We ran PBEsol on triclinic CuV₂O₆ (P1̄) and found that its a is 3.587 Å, its lattice parameter b is 4.967 Å, its c-axis length is 6.729 Å, its ρ is 3.811 g/cc, its mean NN distance is 1.731 Å and its smallest interatomic separation is 1.656 Å. Experiment gives CuV2O6 (P-1) a = 9.168, b = 3.543, c = 6.478 Å (triclinic, crystal structure determination, on the paper's own axes).
When rhombohedral ordered Cd₀.₅Hg₀.₅Te (R3m) is calculated with r2SCAN, the a is 4.645 Å and the c-axis length is 22.74 Å.
We ran PBE on trigonal Ga₅AlP₆ (P3m1) and found that its a is 3.884 Å and its c-axis length is 19.18 Å.
When sulfur replacing arsenic in trigonal ordered In₀.₅Al₀.₅P₀.₅As₀.₅ (P3m1) (1 out of 9) is calculated with PBE, the a is 4.101 Å, the c-axis length is 6.808 Å, the ⟨dNN⟩ (dopant site, 4-fold coordination) is 2.574 Å and the atomic volume change ΔΩ/Ω0 is -0.346 %.
We ran PBEsol on orthorhombic TiNbSi₂ (Immm) (biaxially strained by +0.5% in the ordered crystal's own (001) plane) and found that its a is 3.554 Å, its lattice parameter b is 4.497 Å and its c-axis length is 7.467 Å.
We ran r2SCAN+D3(BJ) on vulcanite CuTe (Pmmn) and found that its a is 3.219 Å, its lattice parameter b is 3.956 Å and its c-axis length is 7.040 Å. In experiments on it, a = 3.149, b = 4.086, c = 6.946 Å (on the paper's own axes).
We ran PBE+D3(BJ) on As substituting for S (site 3 of 3) in Sn2S3Se (P3m1) (1 in 12) and found that its a is 3.748 Å, its c-axis length is 11.22 Å, its ⟨dNN⟩ (dopant site, 3-fold coordination) is 2.692 Å and its atomic volume change ΔΩ/Ω0 is -1.979 %.
We ran PBEsol on Cd5S4Se (Imm2) and found that its a is 4.160 Å, its lattice parameter b is 20.81 Å, its c-axis length is 5.879 Å, its ρ is 5.019 g/cc, its mean NN distance is 2.534 Å and its smallest interatomic separation is 2.523 Å.
When orthorhombic VW₂Si₆ (Fmmm) is calculated with PBE, the a is 4.539 Å, the lattice parameter b is 7.861 Å, the c-axis length is 13.60 Å, the ρ is 8.037 g/cc, the mean NN distance is 2.596 Å and the smallest interatomic separation is 2.586 Å.
We ran PBEsol on Ga2AlPAs2 (I-4m2) and found that its a is 3.956 Å, its c-axis length is 16.77 Å, its ρ is 4.395 g/cc, its mean NN distance is 2.412 Å and its smallest interatomic separation is 2.381 Å.
When Sb substituting for Te in Ga4TeSeS2 (P3m1) (1 in 4) is calculated with PBE+D3(BJ), the a is 3.743 Å, the c-axis length is 15.93 Å, the ⟨dNN⟩ (dopant site, 3-fold coordination) is 2.642 Å and the atomic volume change ΔΩ/Ω0 is -0.828 %.
When HfNiSi2 (Pmn21) is calculated with PBEsol, the a is 3.837 Å, the lattice parameter b is 5.617 Å and the c-axis length is 5.119 Å.